Computed values

WC run on L12 Ni3Fe (No. 221), H(i)^× center, supercell size: 32 atoms finished: density of electronic states g(E) within roughly 0.4 eV on either side of the Fermi level = 0.854 states/eV per atom, spin polarisation in the vicinity of the Fermi level = -58.93 %, maximum spin magnetic moment on a single atom = 2.942 Bohr magnetons
DFT-LDA run on NaMoO2 (R-3m), (11-20) surface, 8.5 Å film (remark: doubtful: it includes the strain energy of another functional's geometry) finished: γ_surf = 1.64 J m⁻²
DFT-LDA run on body-centered tetragonal zinc oxide finished: lattice parameter a = 5.457 Å, cell parameter along the c axis = 3.214 Å
rev-vdW-DF2 run on gallium selenide (GaSe) (No. 12), sheet, number of layers: 3 finished: ionization potential (IP) = 5.20 eV; vs experiment: GaSe (P-6m2): ionisation energy 5.4 eV (ultraviolet photoemission in ultrahigh vacuum)
DFT-LDA run on (11-20)-oriented MnZnSe2 surface (No. 156), film 8.1 angstroms in thickness finished: electron affinity (EA) = 4.44 eV
HSE06@PBE run on (100)-oriented orthorhombic magnesium germanium nitride surface (No. 33), film 11.0 angstroms in thickness finished: computed energy band gap = 2.65 eV; vs experiment: MgGeN2 (Pna21): band gap 4.28 eV (film, optical transmittance)
DFT (PBEsol) run on (001)-oriented rock-salt nickel hydride surface, film 7.4 angstroms in thickness (remark: doubtful: it includes the strain energy of another functional's geometry) finished: γ_surf = 1.62 J m⁻²
DFT (PBEsol) run on Hf8C5 (No. 166), V(C)^× center (site 1 of 3), supercell size: 26 atoms finished: mean outward NN displacement Δr around the defect = 0.054 Å, max. displacement of host atoms = 0.067 Å
DFT (PBEsol) run on (110)-oriented MgAg2Al surface (No. 225), film 6.9 angstroms in thickness finished: density of electronic states g(E) within roughly 0.2 eV on either side of the Fermi level = 0.355 states/eV per atom
DFT (PBEsol) run on TiVNb2O8 (No. 21) finished: magnetic moment per atom = 0.21 μB per atom
r2SCAN meta-GGA run on perovskite KMgF3 (Pm-3m), neutral F vacancy, 40-atom cell finished: computed largest gap near E_F = 5.605 eV, computed energy gap between occupied and unoccupied states = 1.452 eV
DFT (PBE) run on Cd2ZnTe3 (P3m1), (11-20) surface, 9.2 Å film finished: ⟨d_NN⟩ = 2.729 Å, z_max − z_min of the slab's atomic positions = 7.575 Å, minimum interatomic distance = 2.623 Å